First-principles data

With SCAN, we obtain for PtPdNi2 [I4/mmm] an electronic density of states near the Fermi level (within about 0.2 eV) of 1.015 states/eV per atom, an average vF of 3.498 10⁵ m/s, a spin polarisation near the Fermi level of -64.07 % and a maximum atom-resolved spin moment of 0.995 μB.

With MS2, we obtain for rock-salt silicon carbide (remark: doubtful: it includes the strain energy of another functional's geometry) a formation enthalpy of 0.54 eV/atom. Experimentally, SiC (phase not stated) has a formation enthalpy of -65.3 kJ/mol (298 K, marked uncertain).

With DFT (PBEsol), we obtain for HfVO4 [Cmmm] (external pressure of 4 GPa) a distance from Hf to its farthest first-shell neighbor of 2.066 Å and a dilatation ΔV/V of -1.659 %.

Calculations on Li2SrGa2 [I4/mmm] (+2% (001) biaxial strain) with DFT (PBE) (remark: without LO-TO splitting) yield a highest Γ-point phonon frequency of 341 cm⁻¹.

With DFT (PBEsol), we obtain for Lu2ScAlO6 [P4/mmm] a minimum optical phonon frequency ω_min at the Γ point (imaginary modes negative) of -330.0 cm⁻¹.

Calculations on InGaAl2N4 [P-42m] (-0.5% (001) biaxial strain) with PBE+D3 yield a computed smallest direct gap of 2.004 eV.

Calculations on NbBi2O6 [Pbca] with r2SCAN meta-GGA yield a mean atomic volume of 13.7 Å³ per atom. Experimentally, it has a volume of 13.63 Å³/atom (295 K, diffraction).

With DFT (PBEsol), we obtain for Nb2TiVSi4 [Pmm2] (under uniaxial strain of +1.2% in the [100] direction) an electronic density of states near the Fermi level (within about 0.2 eV) of 0.508 states/eV per atom, a strain energy of 0.560 meV per atom and a uniaxial stress (+ tensile, − compressive) of 0.696 GPa.

With AM05+U, we obtain for MnSe [R-3m] (+0.75% biaxial strain in the (0001) plane) a magnetic moment per atom of 0.00 Bohr magnetons per atom.

Calculations on a 2D slab of In2SbCl with DFT (PBEsol) (remark: doubtful) yield a directionally averaged hole effective mass (harmonic mean) of 2.223 m₀.

With DFT (PBE), we obtain for Mo3InS3 [P63/m] (remark: doubtful: it includes the strain energy of another functional's geometry) a formation enthalpy of -0.48 eV/atom.

With GLLB-SC, we obtain for BeBrCl [Ima2] (-1% uniaxial strain along [001]) (remark: doubtful) a directionally averaged hole effective mass (harmonic mean) of 4.133 m₀.

With HSE06@PBE, we obtain for tantalum(V) oxide (Ta2O5) [I4/mmm] (external pressure of 2.5 GPa) a computed VBM–CBM gap of 3.52 eV. Experimentally, Ta2O5 (phase not stated) has a band gap of 4.0 eV (n-type).

Calculations on ordered PdGe0.25Si0.75 [Pm] with MACE-MPA-0 (machine-learned potential) (remark: without LO-TO splitting) yield a highest Γ-point phonon frequency of 313 cm⁻¹.

With DFT (PBE), we obtain for Zn2TiSnO6 [R3] an electron effective mass m* of 0.38 m₀.

With HSE06@PBE, we obtain for antimony tritelluride (Sb2Te3) [Pnma] (under uniaxial strain of -2.4% in the [001] direction) (remark: doubtful: the k-points may have missed a band edge, or a crossing of bands) a computed VBM–CBM gap of 0.60 eV. When unstrained Sb2Te3 (R-3m) is measured, the band gap is 0.3 eV (300 K).

Calculations on a 2D slab of WMoS2Te2 with DFT (PBE) (remark: doubtful) yield a VBM depth below vacuum of 4.39 eV.

With r2SCAN+rVV10, we obtain for BaPbTi2O6 [P4/mmm] a mean atomic volume of 12.4 Å³ per atom.

With CHGNet 0.3.0 (machine-learned potential), we obtain for Ge3Si5 [Amm2] a minimum optical phonon frequency ω_min at the Γ point (imaginary modes negative) of 48.51 cm⁻¹.

With DFT (PBE), we obtain for Cs4InVP4 [I222] (shear strain of +6.75% between the [010] and [100] directions) a strain energy of 7.305 meV per atom and a stress in shear of 0.961 GPa.

With BLYP, we obtain for IrRh4Al5 [P4/m] (remark: doubtful: it includes the strain energy of another functional's geometry) a formation enthalpy of -1.00 eV/atom.

With r2SCAN meta-GGA, we obtain for FeCoPt2 [Cmmm] (shear strain of +1.5% between the [001] and [010] directions) an average distance from each atom to its closest neighbor of 2.648 Å, a shortest center-to-vertex distance in the Fe coordination polyhedron of 2.653 Å and a distance from Fe to its farthest first-shell neighbor of 2.710 Å.

Calculations on RuCu9Al2 [P-3m1] (external pressure of 2.5 GPa) with DFT (PBEsol) yield an electronic density of states near the Fermi level (within about 0.4 eV) of 0.468 states/eV per atom.

Calculations on a 2D slab of molybdenum ditelluride (MoTe2) (in-plane uniaxial ε = +0.75%, ⊥ shortest lattice translation) with DFT (PBE) yield a lattice parameter a of 3.431 Å, a b-axis length of 6.409 Å, an average distance from each atom to its closest neighbor of 2.739 Å, a thickness excluding van der Waals radii of 4.119 Å, a shortest center-to-vertex distance in the Mo coordination polyhedron of 2.698 Å and a distance from Mo to its farthest first-shell neighbor of 2.905 Å.

Calculations on Au3Cu3In2 [Amm2] with DFT-LDA yield an electronic density of states near the Fermi level (within about 0.2 eV) of 0.332 states/eV per atom.

Calculations on HfZrSi2O8 [C222] (on the lattice of HfZrTi2O8) with HSE06 hybrid DFT yield a computed smallest direct gap of 5.019 eV.

Calculations on FeCoNi [Imm2] (under uniaxial strain of +1% in the [100] direction) with DFT (PBEsol) yield a magnetic moment per atom of 1.59 Bohr magnetons per atom. Experiment gives unstrained Fe0.333Co0.333Ni0.333 (alloy, Fm-3m) a saturation moment per atom of 1.702 μB (5 K, SQUID magnetometry).

Calculations on WTiO4 [Cmmm] (-4.5% (100) biaxial strain, out-of-plane dimension fixed) with DFT (PBE) yield an electronic density of states near the Fermi level (within about 0.2 eV) of 0.561 states/eV per atom, a strain energy of 96.31 meV per atom and an average in-plane normal stress (+ tensile, − compressive) of -34.42 GPa.

With DFT (PBEsol), we obtain for Ni2Si [Fm-3m] (on the lattice of Pd2Si) a magnetic moment per atom of 0.00 Bohr magnetons per atom.

Calculations on CoHg5O6 [P3m1] with DFT-LDA yield a magnetic moment per atom of 0.28 Bohr magnetons per atom.

Calculations on ordered Ge0.5Si2.5N4 [Pm] (under uniaxial strain of +1.5% in the [010] direction) with DFT (PBE) yield an electron effective mass m* of 0.47 m₀.

With r2SCAN meta-GGA, we obtain for ordered Ge0.75Si0.25O2 [C2] (-1.6% (010) biaxial strain) a directionally averaged hole effective mass (harmonic mean) of 2.841 m₀.